Y10PN in P2/m, +1% biaxial strain in the (001) plane
functional: HISS
volume: 30.2 Å³/atom

molybdenum monocarbide in Cmcm
functional: PET-MAD-S 1.6 (machine-learned potential)
volume: 11.3 Å³/atom

Zn<sub>3</sub>InGaS<sub>6</sub> in R3m
functional: PBEsol
volume: 20.1 Å³/atom

CaZnSn in P6<sub>3</sub>mc
functional: MS2
volume: 23.2 Å³/atom
experimental value: volume = 23.86 Å³/atom (diffraction)

In<sub>4</sub>Al<sub>3</sub>P<sub>6</sub>As in Cm
functional: PBEsol
volume: 23.4 Å³/atom

BaAgGa3 in I4mm
functional: BLYP
volume: 25.8 Å³/atom

Li<sub>2</sub>Nb<sub>2</sub>Se<sub>3</sub>S in P3m1, -1.5% strain applied along the [11-20] axis
functional: PBEsol
volume: 16.9 Å³/atom

aluminum phosphide in P4<sub>2</sub>/mnm, +3% strain applied along the [001] axis
functional: PET-OMAD-S (machine-learned potential)
volume: 21.6 Å³/atom